Calculated properties

crystal	space group	system	method	remark	result	measured
Y5Mo2O12	C2/m, no. 12	+3% strain along [100], no Poisson relaxation	HSE06 hybrid DFT	-	maximum site-projected spin moment 0.349 Bohr magnetons	-
NiAl2S4	C2/m	-	PBEsol+SOC	-	maximum site-projected spin moment 0.992 Bohr magnetons; maximum absolute m_orb over all atomic sites 0.087 Bohr magnetons	-
TiV3SSe7	Pm, no. 6	-	HSE12s	-	maximum site-projected spin moment 1.337 Bohr magnetons	-
C10H24Cu2N4O8	P-1, no. 2	at p = 1 GPa	HSE06+D3(BJ)	not the ground state	maximum site-projected spin moment 0.721 Bohr magnetons	-
CrPt2In	P4/mmm	-1.2% biaxial strain in the (001) plane	r2SCAN meta-GGA	-	maximum site-projected spin moment 3.764 Bohr magnetons; strain energy 2.803 meV atom⁻¹; avg. in-plane stress (+ = tension) -2.460 GPa	-
C4H12Br4FeP	F-43m, no. 216	at p = 0.5 GPa	DFT-LDA	-	maximum site-projected spin moment 3.558 Bohr magnetons	-
stibivanite (Sb2VO5)	C2/c, no. 15	FM ordering	LAK	-	maximum site-projected spin moment 1.053 Bohr magnetons	-
Sr2RuAlO6	Fm-3m, no. 225	-	rSCAN	not the ground state	maximum site-projected spin moment 1.975 Bohr magnetons	-
SrMnSb2	P4/nmm, no. 129	biaxially strained by +1.5% in the (001) plane	r2SCAN+SOC	-	maximum site-projected spin moment 4.135 Bohr magnetons; maximum absolute m_orb over all atomic sites 0.025 Bohr magnetons	unstrained SrMnSb2 (orthorhombic Pnma): ordered moment = 4 μB (single crystal, for Mn, 80 K, single-crystal neutron diffraction)
Ag3ReF7	Cm, no. 8	-	TM	-	maximum site-projected spin moment 2.429 Bohr magnetons	-
BaMnCO3F2	P6_3/m, no. 176	FM ordering	HSE06 hybrid DFT	-	maximum site-projected spin moment 4.600 Bohr magnetons	-
LiLu2OsO6	P21/c	-	BEEF-vdW	-	maximum site-projected spin moment 2.021 Bohr magnetons	-
VO2	Pa-3, no. 205	same cell size and shape as SnO2	HSE06 hybrid DFT	-	maximum site-projected spin moment 1.178 Bohr magnetons	-
CrTiSiC3	P3m1, no. 156	same cell size and shape as WTiSiC3	HSE06 hybrid DFT	-	maximum site-projected spin moment 2.200 Bohr magnetons	-
alpha-oxygen (O)	-	starting from the C2/c structure	DFT-LDA	-	maximum site-projected spin moment 0.563 Bohr magnetons	-
U2RuGa8	P4/mmm, no. 123	uniaxial strain ε = +0.8% along [001]	DFT (PBEsol)	not the ground state; doubtful	maximum site-projected spin moment 1.551 Bohr magnetons	-